Computed values

With LDA, we obtain for orthorhombic MgRb2CsBr5 (Immm, #71) a theoretical band gap of 3.61 eV.
With DD-RSH-CAM, we obtain for cubic CdFrCl3 (Pm-3m, #221) (shear strain of +0.75% between the [110] and [001] directions) a theoretical band gap of 4.79 eV.
Calculations on cubic Ni5V (F-43m, #216) with r2SCAN+rVV10 yield a theoretical band gap of 0.00 eV.
With r2SCAN+SOC, we obtain for rhombohedral V2CAl (R-3m, #166) (cell parameters taken from V2CSn) a theoretical band gap of 0.00 eV. When unstrained V2CAl (MAX phase) is measured, the band gap is 0 eV (metallic, no gap).
Calculations on SrCa2LaNi (P4/mmm) (-2.25% biaxial strain in the (100) plane) with HSE06 yield a theoretical band gap of 0.00 eV.
Calculations on orthorhombic AlNi5 (Cmmm, #65) (-1.5% uniaxial deformation along [001]) with PBEsol+DMFT yield a theoretical band gap of 0.00 eV.
With HSE06, we obtain for Fr3HCl2 (P-3m1) a theoretical band gap of 3.59 eV.
With AM05, we obtain for monoclinic NbCuO3 (C2/m, #12) ((100) in-plane biaxial strain of +3%) a theoretical band gap of 1.06 eV. Experiment gives unstrained NbCuO3 (C2/m) a band gap of 2.0 eV.
With HSE06, we obtain for NbV2CN2 (Amm2) a theoretical band gap of 0.00 eV.
With PBEsol+DMFT, we obtain for hexagonal niobium nitride (NbN) (P-62m, #189) a theoretical band gap of 0.00 eV. As measured, NbN (Fm-3m) has a band gap of 0 eV (a metal, no gap).
With HSE06, we obtain for hexagonal InZnTi4N2 (P-6m2, #187) (under uniaxial strain of -3% in the [1-100] direction, other dimensions fixed) a theoretical band gap of 0.00 eV.
With SOGGA11, we obtain for Lu4HfZrN6 (C2/m) a theoretical band gap of 0.00 eV.